{"compound": "tetragonal RhMoV2", "space_group": "P4/mmm, No. 123", "method": "MS-B86bl", "remark": "doubtful: it includes the strain energy of another functional's geometry", "heat of formation [eV atom⁻¹]": -0.28}
{"compound": "tetragonal SnGa2Te", "space_group": "I-42d, No. 122", "method": "GW (G0W0 from HSE06)", "computed minimum vertical band gap [eV]": 0.858}
{"compound": "ScNi4Pb", "space_group": "Cmmm", "method": "MACE-MPA-0 (machine-learned potential)", "B0 [GPa]": 119}
{"compound": "orthorhombic NbZrCN", "space_group": "Pmma, No. 51", "method": "GGA-PBEsol", "remark": "without LO-TO splitting", "highest phonon wavenumber at q = 0 (without LO–TO splitting) [cm^-1]": 704}
{"compound": "Mn3Pb", "space_group": "P63/mmc", "method": "LDA", "magnetization M [Bohr magnetons per atom]": 1.32}
{"compound": "monoclinic Pb2CaBrCl5", "space_group": "Cm, No. 8", "method": "TASK", "directional harmonic mean hole mass ⟨1/mh*⟩⁻¹ [m₀]": 2.645}
{"compound": "cubic Al6CuRh", "space_group": "Fm-3m, No. 225", "method": "HSE", "remark": "doubtful", "density of states N(E) averaged over approximately EF ± 0.2 eV [states/eV per atom]": 0.397}
{"compound": "Ni2PtFe", "space_group": "P4/mmm", "method": "PBEsol+SOC", "magnetization M [Bohr magnetons per atom]": 1.17}
{"compound": "L12 NiAu3", "space_group": "Pm-3m", "method": "WC", "remark": "doubtful", "mean carrier speed at the Fermi energy [10⁵ m/s]": 4.335}
{"compound": "Mg2Si", "space_group": "Fm-3m", "system": "-2% biaxial strain in the (111) plane", "method": "sX-LDA", "remark": "doubtful: the gap is so narrow that the bands may be crossed or inverted", "computed minimum vertical band gap [eV]": 2.017, "experimental value": "unstrained Mg2Si (Fm-3m): smallest direct gap 2.17 eV (roughly, at 77 K, by reflectivity)"}
{"compound": "tetragonal Ni8Co", "space_group": "I4/mmm, No. 139", "method": "r²SCAN+rVV10", "heat of formation [eV atom⁻¹]": -0.01}
{"compound": "tetragonal Sn2AuCa3", "space_group": "P4/mmm, No. 123", "method": "GGA-PBEsol", "B0 [GPa]": 47}
{"compound": "trigonal Al3InAsSb3", "space_group": "P3m1, No. 156", "method": "r²SCAN+SOC", "heat of formation [eV atom⁻¹]": -0.29}
{"compound": "MgV4InN2", "space_group": "P-6m2", "method": "GGA-PBEsol", "heat of formation [eV atom⁻¹]": -0.69}
{"compound": "Hf2TiSSe5", "space_group": "Cm", "system": "at 6 GPa", "method": "r²SCAN+D3(BJ)", "density of states N(E) averaged over approximately EF ± 0.2 eV [states/eV per atom]": 0.110}
{"compound": "orthorhombic Hg2Li2RbCsSe4", "space_group": "Cmm2, No. 35", "method": "r²SCAN+D3(BJ)-ATM", "remark": "doubtful: it includes the strain energy of another functional's geometry", "heat of formation [eV atom⁻¹]": -1.04}
{"compound": "tetragonal ScCs2Cl5", "space_group": "P4/mmm, No. 123", "method": "SCAN+rVV10", "remark": "doubtful", "directional harmonic mean hole mass ⟨1/mh*⟩⁻¹ [m₀]": 1.632}
{"compound": "orthorhombic Sc2SSe2", "space_group": "Immm, No. 71", "method": "r²SCAN", "heat of formation [eV atom⁻¹]": -2.02}
{"compound": "rhombohedral HgCd4STe4", "space_group": "R3m, No. 160", "method": "rVV10", "remark": "doubtful: it includes the strain energy of another functional's geometry", "heat of formation [eV atom⁻¹]": -0.35}
{"compound": "monoclinic SnPb2MgTe3S", "space_group": "Pm, No. 6", "method": "GGA-PBEsol", "remark": "doubtful: the cell and its end members may not have kept one structure", "energy of mixing ΔE_mix (reference states: MgPb2SnTe4 and MgPb2SnS4, both in space group P2/m) [meV per atom]": 21.38}
{"compound": "tetragonal Ni4ZrTi2Sb4", "space_group": "I-42m, No. 121", "system": "[100], [001] shear strain component = +3%", "method": "r²SCAN", "lowest zone-center optical phonon frequency (negative if imaginary) [cm^-1]": 103.6}
{"compound": "monoclinic ordered Hf0.5Ti0.5O2", "space_group": "P21/m, No. 11", "method": "r²SCAN", "heat of formation [eV atom⁻¹]": -3.58, "experimental value": "HfTiO4 (orthorhombic alpha-PbO2 type, disordered, Pbcn): formation enthalpy -2034 kJ/mol (powder, 298 K, oxide-melt solution calorimetry with tabulated oxide enthalpies)"}
{"compound": "tetragonal Sc2LiNaTe4", "space_group": "I-4, No. 82", "method": "LDA", "average volume per atom [Å³ per atom]": 34.0}
{"compound": "tetragonal Ru2YSb2", "space_group": "I4/mmm, No. 139", "method": "HSE", "remark": "without LO-TO splitting", "highest phonon wavenumber at q = 0 (without LO–TO splitting) [cm^-1]": 271}
{"compound": "chalcopyrite GaCuSe2", "system": "at a pressure of 2 GPa", "method": "LDA", "average volume per atom [Å³ per atom]": 20.3, "experimental value": "GaCuSe2 (I-42d) at ambient pressure: volume 21.76 Å³/atom (293 K, diffraction)"}
{"compound": "trigonal Yb2O2Se", "space_group": "P-3m1, No. 164", "method": "r²SCAN", "heat of formation [eV atom⁻¹]": -2.85}
{"compound": "hexagonal CuCd", "space_group": "P-6m2, No. 187", "method": "r²SCAN", "calculated density [g/cc]": 9.048, "a [angstrom]": 2.918, "c lattice constant [angstrom]": 4.379}
{"compound": "wurtzite AlN", "space_group": "P63mc", "system": "-1.5% biaxial strain in the (11-20) plane", "method": "PET-OMAD-S (machine-learned potential)", "average volume per atom [Å³ per atom]": 10.3, "experimental value": "unstrained AlN (P63mc): volume 10.43 Å³/atom (diffraction)"}
{"compound": "Bi3AlSe6", "space_group": "R3m", "method": "rVV10", "average volume per atom [Å³ per atom]": 27.9}
{"compound": "rhombohedral NiPt2CoSi2", "space_group": "R3m, No. 160", "method": "r²SCAN", "density of states N(E) averaged over approximately EF ± 0.2 eV [states/eV per atom]": 0.323}
{"compound": "orthorhombic GaAl2YN4", "space_group": "Pmm2, No. 25", "method": "GGA-PBEsol", "remark": "without LO-TO splitting", "highest phonon wavenumber at q = 0 (without LO–TO splitting) [cm^-1]": 699}
{"compound": "La3In2Ga", "space_group": "P-3m1", "system": "-0.75% uniaxial strain along [11-20]", "method": "HSE", "lowest zone-center optical phonon frequency (negative if imaginary) [cm^-1]": 62.11}